Q: What does HSEsol give for Ca2YInS4 (space group Cmmm)?
A: The mean atomic volume is 23.8 Å3/atom.

Task: estimate the r2SCAN+rVV10 result for V5F12 (space group P2).
Answer: mean atomic volume 11.8 Å3/atom

Task: estimate the PBE result for K4PbO4 (space group P-1).
Answer: mean atomic volume 21.9 Å3/atom
Experiment gives it a volume of 20.79 Å³/atom (diffraction).

Q: What does PBE give for K2OsI6 (space group P21/c)?
A: The mean atomic volume is 40.9 Å3/atom.

Task: estimate the PBEsol result for MgCo4Sn (space group F-43m).
Answer: mean atomic volume 13.0 Å3/atom

Q: What does HSE06 give for PbLuAgF6 (space group Imm2)?
A: The mean atomic volume is 15.3 Å3/atom.

Task: estimate the r2SCAN+U result for Na4MnOF4 (space group R3m).
Answer: mean atomic volume 12.5 Å3/atom

Q: What does r2SCAN+rVV10 give for Th3Se2S4 (space group P3m1)?
A: The mean atomic volume is 30.9 Å3/atom.